DFT results

SnCs2Sb2 [Ibam] | HSE06 hybrid DFT | calculated least direct gap: 1.42 eV
Na2ZnH4 [I4/mmm] | HSE06 hybrid DFT | calculated least direct gap: 4.22 eV
γ′-gallium(II) selenide | r2SCAN+D4 | calculated least direct gap: 1.33 eV [experiment: GaSe (phase not stated): smallest direct gap = 2.0 eV (single crystal, 298 K, E0 reflection peak at zone centre, same for both polarizations)]
Cs2RbKI4 [P4/mmm] | r2SCAN+rVV10 | calculated least direct gap: 4.51 eV
Ag3TeI [R3] | HSE06 hybrid DFT | calculated least direct gap: 1.64 eV
Zr2N2S [P-3m1] | r2SCAN meta-GGA | calculated least direct gap: 1.95 eV
CrVO4-type gallium orthophosphate [Cmcm] | HSE06 hybrid DFT | calculated least direct gap: 5.67 eV [experiment: GaPO4 (P3121): band gap = 7.1 eV]
rubidium metatitanate [Cmcm] | HSE06 hybrid DFT | calculated least direct gap: 5.25 eV
β-HgS [F-43m] | HSE06+D3 | calculated least direct gap: 0.43 eV | density: 7.75 g/cm³ | energy above competing phases: 9 meV/atom [experiment: density = 7.73 g/cm³ (cubic, black, 293 K); HgS (F-43m): optical gap = 0.54 eV (film, absorption edge from transmission and reflection)]
BaBC3N3 [R-3c] | HSE06 hybrid DFT | calculated least direct gap: 2.93 eV
IrRhBaP2 [P3121] | HSE06 hybrid DFT | calculated least direct gap: 0.37 eV
BeMgSe2 [I-42d] | HSE06 hybrid DFT | calculated least direct gap: 3.62 eV
In3Lu3SiF22 [R-3] | HSE06 hybrid DFT | calculated least direct gap: 7.60 eV
ZnBaS2 [Cmc21] | r2SCAN+rVV10 | calculated least direct gap: 2.35 eV
bismuth telluride chloride [P63mc] | HSE06 hybrid DFT | calculated least direct gap: 1.75 eV [experiment: band gap = 0.7 eV (polar hexagonal layered, optical spectroscopy)]
AgYS2 [I41/amd] | HSE06 hybrid DFT | calculated least direct gap: 3.36 eV | density: 4.88 g/cm³ | energy above competing phases: 24 meV/atom
V2In4O7 [P-3m1] | r2SCAN+rVV10 | calculated least direct gap: 0.49 eV
Hg3Rb6Ge4O12 [P1] | HSE06 hybrid DFT | calculated least direct gap: 3.41 eV
cubic ruthenium ditelluride | r2SCAN meta-GGA | calculated least direct gap: 0.52 eV
PdTl2I4 [P4/mmm] | HSE06 hybrid DFT | calculated least direct gap: 1.46 eV
PtPd3Rb2O6 [R-3m] | HSE06 hybrid DFT | calculated least direct gap: 2.96 eV
Pb2CsClF4 [R-3m] | HSE06 hybrid DFT | calculated least direct gap: 4.59 eV
antifluorite potassium telluride | HSE06 hybrid DFT | calculated least direct gap: 3.05 eV
CaMg2TeBr4 [P-3m1] | HSE06 hybrid DFT | calculated least direct gap: 2.98 eV